First-principles data

BaCa2Sn [Cmcm], +0.8% biaxial strain in the (001) plane
functional: AM05
cell volume per atom: 38.8 Å³ per atom

PbGe3O8 [No. 12], -0.8% uniaxial deformation along [010]
functional: r2SCAN
cell volume per atom: 10.4 Å³ per atom

Hf2Ga3 [No. 63]
functional: r²SCAN+rVV10
cell volume per atom: 17.5 Å³ per atom
experimental value: Hf2Ga3 (Fdd2): volume = 17.53 Å³/atom (diffraction)

InGa2BP4 [R3m]
functional: HSE06
cell volume per atom: 19.4 Å³ per atom

FeGa2S4 [P-3m1], spins ferromagnetic
functional: r²SCAN+rVV10
cell volume per atom: 19.9 Å³ per atom
experimental value: FeGa2S4 (P-3m1): volume = 19.91 Å³/atom (diffraction)

Ta11NbCr4 [No. 221], -1% uniaxial deformation along [111]
functional: r2SCAN
cell volume per atom: 16.3 Å³ per atom

In4SnSb2Se [No. 121]
functional: vdW-DF-C09
cell volume per atom: 34.4 Å³ per atom

D1a MoNi4
functional: SevenNet-0 (machine-learned potential)
cell volume per atom: 11.7 Å³ per atom
experimental value: volume = 11.66 Å³/atom (diffraction)